{"compound": "lead selenide (PbSe)", "space_group": "#63", "system": "3 GPa", "method": "GFN1-xTB (tight binding)", "remark": "doubtful: it relaxed to a cell whose proportions differ from the given one's by over 8%", "volume [Å^3/atom]": 25, "experiment": "PbSe (Fm-3m) at ambient pressure: volume 28.67 Å³/atom (298 K, diffraction)"}
{"compound": "potassium aluminum chromium oxide (KAlCrO₄)", "space_group": "#44", "method": "PBE+U", "volume [Å^3/atom]": 17}
{"compound": "cadmium copper oxide (CdCu₃O₄)", "space_group": "#6", "system": "+3.6% (001) biaxial strain", "method": "GGA-PBEsol", "volume [Å^3/atom]": 12}
{"compound": "GaSc3N4", "space_group": "Pmm2", "method": "GGA-PBE", "volume [Å^3/atom]": 13}